Calculated properties

ferrite (Fe) by DFT-PBE => elastic tensor component C12 152.7 GPa, elastic tensor component C44 94.97 GPa, max. atomic spin moment m_s 2.271 μB [experimental value: C12 = 141 GPa (α, bcc, single crystal, 298 K), C44 = 116 GPa (bcc, 250 K), ordered moment = 2.2 μB (for Fe, neutron scattering)]
fcc Ni by DFT (LDA) => elastic tensor component C12 213.8 GPa, elastic tensor component C44 157.0 GPa, max. atomic spin moment m_s 0.618 μB, Hill-averaged Poisson ratio 0.310, polycrystalline P-wave velocity 6.518 km s⁻¹, aggregate shear-wave velocity V_S 3.421 km s⁻¹ [experimental value: C12 = 143.2 GPa (single crystal, 303 K, rectangular parallelepiped resonance), C44 = 125 GPa (fcc), ordered moment = 0.6 μB (for Ni, reduced to saturation at 0 K), Poisson's ratio = 0.31 (polycrystal, 295 K), longitudinal speed of sound = 5.63 km/s (293 K, isotropic solid), transverse speed of sound = 2.96 km/s (polycrystal, 293 K)]
fcc Co by DFT-PBEsol => elastic tensor component C12 192.5 GPa, elastic tensor component C44 162.4 GPa, max. atomic spin moment m_s 1.612 μB, Hill-averaged Poisson ratio 0.293, polycrystalline P-wave velocity 6.421 km s⁻¹, aggregate shear-wave velocity V_S 3.473 km s⁻¹ [experimental value: C12 = 160 GPa (298 K), C44 = 92 GPa (298 K), Poisson's ratio = 0.337 (β (fcc), 298 K); Co (P63/mmc): longitudinal speed of sound = 5.827 km/s (298 K), transverse speed of sound = 3000 m/s; Co (cubic close-packed (fcc), nanocrystalline, Fm-3m): ordered moment = 1.8 μB (film, 21.6 nm, for Co, 300 K, SQUID magnetometry)]